## orthorhombic AsS$_{6}$Sb$_{3}$ (#31), start: r²SCAN
G0W0@r2SCAN results
smallest vertical quasi-particle gap at the G₀W₀ level with an r²SCAN reference: 1.65 eV
energy of the minimum direct gap above E$_{g}$ in r²SCAN-based G₀W₀: 0.01 eV

## tetragonal CdMgSe$_{4}$Zn$_{2}$ (#121)
G0W0 with spin-orbit coupling results
calculated band gap E$_{g}$: 2.70 eV

## Ba3InRu2O9 (P63/mmc), (20-21) surface
r²SCAN results
remark: may be polar
specific surface energy: 1.02 J/m^2

## calcite LuBO3 (R-3c)
an optimally tuned hybrid (PBE-based) results
tuned short-range Fock exchange fraction α: 33.7 %
spread of the Wannier function used for tuning: 0.93 Å²

## orthorhombic FeO$_{4}$Pt (#65)
r2SCAN+U results
net magnetization: 0.00 μB/atom

## monoclinic zirconium trisulfide (#11)
r2SCAN+rVV10 results
formation energy from the elements: -1.44 eV per atom
experimental value: formation enthalpy = -619.8 kJ/mol (powder, assessed value from Chemical Thermodynamics of Zirconium)

## orthorhombic Ba$_{2}$Na$_{3}$Si$_{2}$ (#65)
r²SCAN results
bulk elastic modulus: 14 GPa

## tavorite-type lithium vanadium fluorophosphate
r2SCAN+U results
volume per atom: 10.9 Å³/atom

## monoclinic Ag$_{2}$Ga$_{2}$S$_{3}$Se (#5), temperature: 600, bands: hse06, carriers: holes, doping: 19
strained cells' stresses (r2SCAN) results
longitudinal modulus M passed to AMSET: 90 GPa

## tetragonal Ag$_{2}$AsKO$_{4}$ (#121)
HSE results
calculated smallest valence-to-conduction band separation at the same k-point: 2.78 eV

## Sr2Sb2O7 (Imma), carriers: electrons
HSE results
m$_{e}$* (HSE06, lightest direction): 0.32 m_e
largest principal electron effective mass (HSE06): 0.36 m_e
assured HSE06 electron DOS effective mass: 0.34 m_e
N$_{v}$*K* (electrons, HSE06): 1
assured N$_{v}$*K* for electrons (HSE06): 1
minimum vertical separation between the two lowest conduction bands near the CBM (HSE06, up to 5 eV): 3.24 eV

## Li3Ag6In (P21/m)
r²SCAN results
density ρ: 7.61 g/cc
energy above the lowest-energy combination of other phases: 37 meV per atom
atomization energy per atom: 2.58 eV per atom
DOS at E$_{F}$: 0.27 per eV per atom

## 3R-calcium disilicide (#166)
optB86b-vdW results
formation energy from the elements: -0.43 eV per atom
experimental value: CaSi2 (C12, R-3m): formation enthalpy = -151 kJ/mol (298 K)

## hexagonal InOSc$_{2}$ (#194), temperature: 300, mass of: In, mass: 45.0
Boltzmann equation in r2SCAN, with In's mass set to 45 results
mean phonon Γ/ω at 300 K (r2SCAN BTE, atomic mass of one species altered): 0.69 %
relative coherence contribution to the lattice thermal conductivity at 300 K (BTE, r2SCAN, one element's mass changed): 0.83 %
r2SCAN BTE 4ph share of heat-carrying phonon scattering at T = 300 K with mass substitution on one element: 9.4 %
mean free path above which phonons carry half of the heat at 300 K (Boltzmann transport equation, r²SCAN, altered mass for one element): 24.8 nm

## Ba3CdGa (Cmcm)
r2SCAN+rVV10 results
shear modulus G: 11 GPa
Young's modulus E: 27 GPa

## pyroxene-type BiGaO$_{3}$
an optimally tuned hybrid (PBE-based, with a spin-orbit correction) results
calculated energy difference ΔE$_{g}$ between the smallest direct and fundamental band gaps using the optimally tuned (OT) hybrid: 0.05 eV

## orthorhombic AlGaN$_{2}$ (#33)
r²SCAN results
formation energy from the elements: -1.14 eV per atom

## monoclinic As$_{3}$PSn$_{2}$Zn$_{2}$ (#5)
r2SCAN+rVV10 results
r2SCAN-BTE phonon thermal conductivity at 300 K, maximised over all directions: 19.40 W/(m·K)

## Ge2Te3 (R-3c)
HSEsol results
calculated smallest valence-to-conduction band separation at the same k-point: 0.72 eV
calculated band-gap energy (incl. SOC): 0.37 eV
density ρ: 5.34 g/cc
energy above the lowest-energy combination of other phases: 100 meV per atom

## orthorhombic As$_{4}$Ba$_{3}$Ga$_{2}$ (#62)
HSEsol results
net magnetization: 0.00 μB/atom

## orthorhombic RbSn$_{3}$Zn (#63)
r2SCAN+rVV10 results
volume per atom: 28.6 Å³/atom

## SrYAgS3 (Cmcm), wavelength: 980, thickness: 1000, diameter: 20, bias: 1, gap: HSE06, bands: hse06
a photodiode's simulation (drift-diffusion, with HSE06's gap and carriers and r2SCAN+rVV10's spectrum) results
remark: for evenly absorbed light, since the calculation absorbs none
photodiode cut-off frequency: 2.21 GHz
saturation photocurrent per unit area: 844.2 A/cm²

## orthorhombic AgLi$_{3}$Sr$_{3}$ (#44)
r²SCAN results
current spin polarization P (majority minus minority): 0.00 %
lowest intraband plasma frequency over all polarization directions: 3.13 eV
maximum plasma frequency over all directions: 3.71 eV
resistivity–MFP product: 22.4 10⁻¹⁶ Ω m²
resistivity–mean free path product along the most favorable axis: 19.5 10⁻¹⁶ Ω m²
ρλ figure of merit along the least favorable axis: 25.1 10⁻¹⁶ Ω m²

## orthorhombic La$_{5}$Sb$_{4}$Te (#71)
r2SCAN+rVV10 results
formation energy from the elements: -1.62 eV per atom